With r²SCAN, we obtain for lithium thioindate [Pmn2_1] (remark: without LO-TO splitting) a top zone-centre optical mode of 413 cm^-1. As measured, LiInS2 (Pna21) has a highest zone-centre phonon of 400.4 cm⁻¹ (single crystal, polarized infrared reflectivity fit). Calculations on ordered MoIn0.5Ga0.5O3 [Pm] with N12-SX yield a largest single-site spin moment (m_max) of 1.760 Bohr magnetons. Calculations on In2NP [P3m1] ((0001) biaxial strain, ε = -1.5%) with LDA yield an average volume per atom of 19.3 Å³/atom. With HSE, we obtain for strontium plumbate [R-3] (at the lattice parameters of BaPbO3) a theoretical minimum direct band gap of 2.687 eV. Experimentally, unstrained SrPbO3 (Pnma) has a band gap of 1.76 eV (optical).